DFT results

crystal & space group & case & theory & remark & volume [Å³ per atom] & experiment \\
\hline
monoclinic BiGeIn & #8 & - & HSE06 & - & 26.4 & - \\
orthorhombic MoNbW3 & #42 & [010] axis strained uniaxially by +2% & PBEsol & - & 16.1 & - \\
C2H3AuClN & P21/m & at 0.5 GPa & rVV10 & - & 13.5 & - \\
K2AuCuSe2 & C2/m & +1.5% biaxial strain in the (010) plane & HSE06 & - & 33.1 & - \\
monoclinic AuSb2Si4 & #12 & -2% (001) biaxial strain & HSE06 & - & 20.9 & - \\
InNbO4 & Cc & - & HSE06 & - & 12.2 & InNbO4 (P2/c): volume = 11.96 Å³/atom (diffraction) \\
Pt7Ge3Si & P-6m2 & - & PBEsol & doubtful: it relaxed to a cell whose proportions differ from the given one's by over 8% & 15.7 & - \\
tetragonal GaI4Na3 & #139 & [110] axis strained uniaxially by +3% & PET-OMat-S (machine-learned potential) & - & 36.0 & - \\
Pb3Sn2HgS6 & C2/m & - & PET-OMAD-S (machine-learned potential) & - & 24.1 & - \\
cubic BaSe3Ti & #221 & - & PBEsol & - & 24.8 & - \\
triclinic C10H8Br2Cl2N2Pt & #2 & under 4 GPa pressure & r2SCAN+D3(BJ) & - & 10.9 & C10H8Br2Cl2N2Pt (P-1) at ambient pressure: volume = 13.07 Å³/atom (150 K, diffraction) \\
rhombohedral Al5In2P5Sb2 & #160 & [11-20] axis strained uniaxially by +1.5% & PBEsol & - & 24.4 & - \\